First-principles data

CdPbS2 in I4/mcm, no. 140, with the lattice vectors of PbHgS2 by PBE0 → calculated smallest direct gap 1.106 eV
2H-BaMnO3 in P63/mmc, at 3 GPa by PET-OMat-S+D3(BJ) (machine-learned potential) (remark: not the ground state) → volume 13.6 Å³ per atom; vs lab value: BaMnO3 (P63/mmc) at ambient pressure: volume = 13.54 Å³/atom (diffraction)
HfGeO4 in Pc, no. 7 by MACE-MPA-0 (machine-learned potential) → polycrystalline shear modulus in the Voigt-Reuss-Hill approximation 83.68 GPa, Young's modulus (Voigt–Reuss–Hill average) 218.0 GPa, VRH Poisson's ratio 0.302, polycrystalline P-wave velocity 6.023 km/s, transverse sound velocity v_t of the polycrystalline aggregate 3.206 km/s, θ_D from elastic constants 483.8 K
AgCoB2 in Amm2, no. 38 by DFT-PBE → formation energy per atom 0.30 eV/atom
Pb3Co6TiSi3 in P3m1, no. 156, with the lattice vectors of TiCo6Ge3Si3 by AM05 → average DOS within approximately ±0.4 eV of the Fermi level 0.754 states/eV per atom
ordered Cd0.25Zn0.75S0.75Se0.25 in Pm, no. 6 by WC (remark: doubtful: it includes the strain energy of another functional's geometry) → formation energy per atom -0.73 eV/atom
beta-GaS in P63/mmc, +0.8% biaxial strain in the (0001) plane by PET-OMat-S+D3(BJ) (machine-learned potential) → volume 21.8 Å³ per atom; vs lab value: unstrained GaS (P63/mmc): volume = 21.57 Å³/atom (diffraction)
Ni2Si3 in P-3m1, no. 164, with the lattice vectors of Pt2Si3 by LDA (VWN) → average DOS within approximately ±0.2 eV of the Fermi level 0.585 states/eV per atom
ZnCdGe in P-6m2, no. 187, pressurized to 8 GPa by DFT-PBEsol → average DOS within approximately ±0.2 eV of the Fermi level 0.357 states/eV per atom
MgGe2O5 in P-1, no. 2 by LAK → electron effective mass 0.34 m₀
ordered Ga1.5Al0.5NSb in Cm, no. 8 by DFT-r2SCAN → average DOS within approximately ±0.2 eV of the Fermi level 0.158 states/eV per atom
ordered In0.2Ga0.8As0.4Sb0.6 in I-4m2, no. 119, under biaxial strain of +2.4% in the (001) plane, other dimensions fixed by DFT-PBEsol → avg. NN distance r_NN 2.618 Å, minimum first-shell distance around Ga 2.562 Å, longest Ga–neighbour distance in the first coordination sphere 2.669 Å
TaLuO4 in P2/c, no. 13 by MACE-MPA-0+D3(BJ) (machine-learned potential) → formation energy per atom -3.52 eV/atom
ZrAl2SrO6 in P4/mmm, no. 123 by SevenNet-l3i5 (machine-learned potential) → compression modulus 188 GPa
Ni3Sn2Sb2 in Cm, +2% biaxial strain in the (001) plane, other dimensions held by DFT-PBE → average DOS within approximately ±0.2 eV of the Fermi level 0.437 states/eV per atom
ZnCaCl4, free-standing 2D crystal by r2SCAN+D3(BJ) → calculated smallest direct gap 5.071 eV
CaAg2H2Cl2 in P4/mmm, no. 123 by PBE+D4 → volume 20.7 Å³ per atom
Ni4MgS8 in R-3m, no. 166 by DFT-HSE06 → calculated energy gap 0.00 eV
tetragonal PbTiO3 in P4mm by SCAN (remark: doubtful: it relaxed to a cell whose proportions differ from the given one's by over 8%) → volume 13.1 Å³ per atom; vs lab value: volume = 12.63 Å³/atom (diffraction)
NiCo2Si6 in I4/mmm, no. 139, uniaxial strain ∥ [110]: -2% by PET-OMAD-S (machine-learned potential) → total energy per atom referenced to zero strain 2.665 meV per atom, applied uniaxial stress (σ > 0 for tension) -3.468 GPa
CuNb in P-6m2, no. 187 by BLYP → lowest ω_opt(Γ) (< 0 if imaginary) 104.9 cm-1
MoSSe, sheet, +2% biaxial strain in its plane by PET-OMAD-S (machine-learned potential) → lowest ω_opt(Γ) (< 0 if imaginary) 128.2 cm-1
ordered HgS0.4Se0.4Te0.2 in I-4m2, no. 119, Imm2 chemical order, 57% hetero-pairs by DFT-PBEsol → crystallographic density D_x 7.854 g cm⁻³, avg. NN distance r_NN 2.629 Å
ordered CdTe0.25S0.75 in P-43m, no. 215 by DFT-PBEsol → lattice constant a 5.998 Å, crystallographic density D_x 5.183 g cm⁻³, avg. NN distance r_NN 2.576 Å, minimum first-shell distance around S 2.551 Å, longest S–neighbour distance in the first coordination sphere 2.551 Å
Cd2ZnMg3S3Se3 in Cm, no. 8, uniaxial strain ∥ [010]: +1.5% by PET-MAD-S 1.6 (machine-learned potential) → total energy per atom referenced to zero strain 0.923 meV per atom, applied uniaxial stress (σ > 0 for tension) 0.802 GPa
ordered LiGaSe0.5Te1.5 in Fmm2, no. 42 by DFT-PBEsol → calculated smallest direct gap 0.296 eV
LiKHI in P4mm, no. 99, (100)-plane biaxial strain: +3% by PET-MAD-S 1.6 (machine-learned potential) → volume 29.1 Å³ per atom
BaSrHgAs2 in P3m1 by DFT-PBEsol → compression modulus 42 GPa
ScTlZnO4 in R3m, no. 160 by PW91 → directionally averaged hole effective mass (harmonic mean) 1.446 m₀
Ag3In3SnSb in Pmm2 by MACE-MPA-0 (machine-learned potential) → formation energy per atom 0.06 eV/atom
MnPS3, sheet by SevenNet-0 (machine-learned potential) → formation energy per atom -0.41 eV/atom
TlAgTe in Pnma, no. 62 by DFT-PBEsol → lowest ω_opt(Γ) (< 0 if imaginary) 24.45 cm-1